Ag3BiO3 (I41): calculated and measured properties

Volume: calculated: r2SCAN meta-GGA 15.98 Å³/atom | lab: 15.83 Å³/atom (diffraction)